Simulation summary

| Crystal | Space group | System | Functional | Remark | Result | measured |
|---|---|---|---|---|---|---|
| Sr2Au3Al6 | P-62m | (10-10) face, 6.9 Å thick film | HSE06 | - | calculated energy band gap 0.00 eV | - |
| SrFe2PAs | I4mm | Ga substituting for As, 1 in 5 | r2SCAN+SOC | - | density of electronic states g(E) within roughly 0.4 eV on either side of the Fermi level 0.675 states/eV per atom | - |
| MnP-type FeAs | Pnma | (001) face, 8.9 Å thick film | PBEsol | not the ground state; doubtful | average nearest-neighbor distance 2.318 angstrom; slab thickness d between the centres of the outermost atoms 8.263 angstrom; minimum atomic pair distance r_min 2.262 angstrom | - |
| LaRhPdIn2 | P4/nmm | (100) surface, 6.8 Å film | r²SCAN | - | average nearest-neighbor distance 2.683 angstrom; slab thickness d between the centres of the outermost atoms 5.450 angstrom; minimum atomic pair distance r_min 2.563 angstrom | - |
| ZnS | Cm | C_S center (site 4 of 5), 1/20 substitution | PBEsol | doubtful: the moment doesn't fit the electron count, so bands are partly filled on this k-mesh | total spin moment m_s of the cell 1.556 Bohr magnetons; largest atomic spin magnetic moment 0.513 Bohr magnetons | - |
| MnRhAsO | P4/nmm | - | PBEsol | - | density of electronic states g(E) within roughly 0.4 eV on either side of the Fermi level 0.352 states/eV per atom; largest atomic spin magnetic moment 3.608 Bohr magnetons | - |
| FeAl5 | P21/m | neutral v_Al center (site 4 of 4), 36 atoms per supercell | r²SCAN | - | density of electronic states g(E) within roughly 0.4 eV on either side of the Fermi level 0.366 states/eV per atom | - |
| MgMnAu14 | P4/mmm | neutral Mg_Au center (site 3 of 5), 32 atoms per supercell | r2SCAN+rVV10 | - | density of electronic states g(E) within roughly 0.4 eV on either side of the Fermi level 0.291 states/eV per atom; spin polarisation near the Fermi level -7.47 %; total spin moment m_s of the cell 9.249 Bohr magnetons; largest atomic spin magnetic moment 4.470 Bohr magnetons | - |
| Cu2AlGaSe2Te2 | C2 | - | r²SCAN | - | heat of formation -0.50 eV atom⁻¹ | - |
| ZnTa2O6 | Imm2 | (100) face, 11.3 Å thick film | MACE-MPA-0 (machine-learned potential) | - | surface energy per unit area 0.80 J/m² | - |
| MgHf4InN2 | P-6m2 | - | PBEsol | - | density of electronic states g(E) within roughly 0.2 eV on either side of the Fermi level 0.414 states/eV per atom; modulus of rigidity (Hill average) 84.35 GPa; E_Hill 209.4 GPa; elastic stiffness constant C11 260.9 GPa; elastic stiffness constant C12 63.53 GPa; elastic stiffness constant C13 89.16 GPa | - |
| V3Ru2Ga2 | R-3m | - | PBEsol | without LO-TO splitting | ω_max(Γ) 293 1/cm | - |
| Ti2Ta | P21/m | - | r2SCAN+SOC | - | density of electronic states g(E) within roughly 0.4 eV on either side of the Fermi level 1.313 states/eV per atom | - |
| TlInCl6 | C2 | - | r2SCAN+D3(BJ) | - | compression modulus 16 GPa | - |
| Co2Cu2Al | I4/mmm | (001) surface, 14.2 Å film | HISS | doubtful: the cells may be in different spin or electronic states, so their differences needn't come from the stated change | net magnetic moment μ 0.63 μB/atom | - |
| Cu2GaAlTe4 | I-4 | In substituting for Ga, 1 in 4 | vdW-DF | - | calculated largest gap near E_F 0.769 eV; calculated energy separation between the highest filled and lowest empty states 0.769 eV | Cu2GaAlTe4 (alloy, I-42d): band gap 1.45 eV (nanostructure) |
| In2GaAlSb4 | P-4m2 | Cd substituting for In (site 2 of 3), 1 in 8 | r2SCAN+D3(BJ) | - | substitution energy E_sub 0.66 eV | - |
| Cs3RbIr2Cl2Br10 | Pmm2 | - | PET-OMat-S (machine-learned potential) | - | heat of formation -1.18 eV atom⁻¹ | - |
| Cr5MnSi2 | P-4m2 | neutral v_Mn center, 32-atom supercell, referenced to the pure elements | LDA | doubtful: it includes the strain energy of another functional's geometry | E_f 2.59 eV | - |
| K2CuNbS4 | Fddd | (100) surface, 4.1 Å film | r²SCAN | - | average nearest-neighbor distance 2.465 angstrom; slab thickness d between the centres of the outermost atoms 3.849 angstrom; minimum atomic pair distance r_min 2.105 angstrom | - |
| Sr3Mg2 | P4/mmm | (110) face, 11.8 Å thick film | HSE06 | - | density of electronic states g(E) within roughly 0.2 eV on either side of the Fermi level 0.907 states/eV per atom | - |
| TaWGe2Si2 | P4/mmm | neutral Si_Ge center, 24 atoms per supercell | r²SCAN | - | density of electronic states g(E) within roughly 0.4 eV on either side of the Fermi level 0.227 states/eV per atom | - |
| post-perovskite MgGeO3 | Cmcm | - | HISS | - | calculated largest gap near E_F 5.971 eV; calculated energy separation between the highest filled and lowest empty states 5.971 eV | MgGeO3 (Pbca): optical gap 5.68 eV (polycrystal, 295 K, diffuse reflectance) |
| Zr4ZnO2 | P21/m | neutral Zr vacancy (3-fold site), 28-atom cell | r²SCAN | - | mean outward NN displacement Δr around the defect 0.076 angstrom; maximum atomic displacement in the host lattice 0.339 angstrom | - |